r²SCAN ΔSCF on HSE06 geometries run on Al2O3 on Al0.25Ga0.75N(0001), N atom (bonded to 3 Al at 1.77 to 1.82 Å; 0.2 Å from the defect's centre; 1.0 Å into the amorphous Al2O3 from the interface at the N face (000-1) of Al0.25Ga0.75N) at an O vacancy (charge 0; 1.1 Å into the amorphous Al2O3 from the interface at the N face (000-1) of Al0.25Ga0.75N) in a stack (remark: atoms' shifts narrowly missed their lab check; one small model of the interface; the glass has partly ordered; atoms move off their sites; includes this model's interface dipole) finished: core-level N 1s binding-energy shift (relative to the mean line inside the Al0.25Ga0.75N without the defect) = -1.58 eV
r2SCAN run on intermetallic LuTl3 in Pm-3m, cubic finished: lattice constant a = 4.693 Å; vs observed: a = 4.638 Å (diffraction)